When TiNb2Mo3 in Cmmm is calculated with DFT-r2SCAN, the average volume per atom is 16.4 Å3/atom.

We ran DFT-PBEsol on In2HgCu2SeS4 in Cm, monoclinic and found that its average volume per atom is 22.3 Å3/atom.

We ran r²SCAN+D4 on SrCsCO3F in P-6m2, hexagonal and found that its average volume per atom is 17.5 Å3/atom.

When CaLa2Zn3 in P4/mmm is calculated with BEEF-vdW, the average volume per atom is 26.8 Å3/atom.

We ran r²SCAN+SOC on the Cu-Pt-Cd compound CuPtCd4 in P4/mmm, tetragonal and found that its average volume per atom is 20.8 Å3/atom.

We ran DFT-r2SCAN on the Mo-Ag-Cu compound MoAg2Cu in I4/mmm, tetragonal and found that its average volume per atom is 15.4 Å3/atom.

When NbSiC2 in R3m, rhombohedral is calculated with DFT (LDA), the average volume per atom is 11.9 Å3/atom.

When Ti2TaAl5 in Pmmm is calculated with HSE12s, the average volume per atom is 15.9 Å3/atom.

When the zirconium nickel silicide ZrNi2Si2 in I4/mmm, tetragonal (ε_biax = -1.2% in the (001) plane) is calculated with SevenNet-l3i5 (machine-learned potential), the average volume per atom is 13.7 Å3/atom. When unstrained ZrNi2Si2 (I4/mmm) is measured, the volume is 13.61 Å³/atom (diffraction).

When the V-Cr compound V7Cr in I4/mmm, tetragonal (ε_biax = +3% in the (001) plane) is calculated with DFT-HSE06, the average volume per atom is 12.9 Å3/atom.

When ordered Sr0.5Ca0.5N2 in C2, monoclinic (+1% uniaxial deformation along [010]) is calculated with DFT-HSE06, the average volume per atom is 14.3 Å3/atom.

We ran PET-OMAD-S (machine-learned potential) on the beryllium telluride BeTe in F-43m, cubic (ε_biax = +2.4% in the (110) plane) and found that its average volume per atom is 23.0 Å3/atom.

When TaAsO5 in P4/nmm, tetragonal (-1.2% uniaxial deformation along [110]) is calculated with r²SCAN+rVV10, the average volume per atom is 12.6 Å3/atom.

When the magnesium zinc sulfide MgZn2S3 in I-4m2, tetragonal (at p = 1 GPa) is calculated with PET-OMat-S (machine-learned potential), the average volume per atom is 20.8 Å3/atom.

We ran DFT (LDA) on CaF2 in Fm-3m and found that its average volume per atom is 12.5 Å3/atom. In experiments on it, the volume is 13.59 Å³/atom (diffraction).

We ran PET-MAD-S 1.6 (machine-learned potential) on the Zr-Ag-Cu compound Zr2AgCu in P4mm, tetragonal and found that its average volume per atom is 18.8 Å3/atom.

We ran DFT-r2SCAN on ordered In0.25Al0.75P in Amm2, orthorhombic and found that its average volume per atom is 21.7 Å3/atom.

When GeSi10C in P3m1 is calculated with DFT-r2SCAN, the average volume per atom is 18.7 Å3/atom.

When MgHfIrAl in F-43m is calculated with SCAN, the average volume per atom is 15.9 Å3/atom.

We ran DFT-PBEsol on the Ca-Ag-Al compound Ca2Ag2Al in Immm, orthorhombic and found that its average volume per atom is 23.3 Å3/atom.

When the zinc selenide ZnSe (+1.5% uniaxial deformation along [110]) is calculated with LDA+U, the average volume per atom is 21.3 Å3/atom. In the lab, unstrained ZnSe (F-43m) shows a volume of 22.55 Å³/atom (diffraction).

When In2AgSn2 in P-3m1 is calculated with optB88-vdW, the average volume per atom is 29.0 Å3/atom.

When RuAl in P4/mmm is calculated with MACE-MPA-0 (machine-learned potential), the average volume per atom is 13.6 Å3/atom. Measurements on RuAl (Pm-3m) find a volume of 13.39 Å³/atom (diffraction).

We ran MS-B86bl on the Ba-Y compound BaY in P63/mmc, hexagonal and found that its average volume per atom is 43.4 Å3/atom.

We ran DFT-r2SCAN on Co4Ca2B4ON in Cmmm, orthorhombic (-1.2% uniaxial deformation along [100]) and found that its average volume per atom is 10.2 Å3/atom.

When the Ta-Zn-Pt-Ni compound TaZnPtNi in I-4m2, tetragonal is calculated with PET-OMat-S (machine-learned potential), the average volume per atom is 14.5 Å3/atom.

We ran DFT-PBEsol on Cd2CsBO3Cl2 in R32, rhombohedral and found that its average volume per atom is 26.4 Å3/atom.

We ran r²SCAN+rVV10 on the Ag-Ta-W-Mo compound AgTaWMo in Pm, monoclinic and found that its average volume per atom is 16.6 Å3/atom.

We ran PET-OMat-S (machine-learned potential) on the cobalt nickel magnesium nitride Co2NiMgN in P4/mmm, tetragonal and found that its average volume per atom is 11.0 Å3/atom.

When CO2 in R-3c (at 3 GPa) is calculated with HSE06+D3(BJ), the average volume per atom is 12.2 Å3/atom. As measured, CO2 (Pa-3) at ambient pressure has a volume of 14.82 Å³/atom (150 K, diffraction).

We ran PET-OMAD-S+D3(BJ) (machine-learned potential) on Cd3SeTe2 in Imm2 and found that its average volume per atom is 30.9 Å3/atom.

We ran PET-OMAD-S (machine-learned potential) on the silver lanthanum fluoride AgLaF4 in P4/mmm, tetragonal and found that its average volume per atom is 15.7 Å3/atom.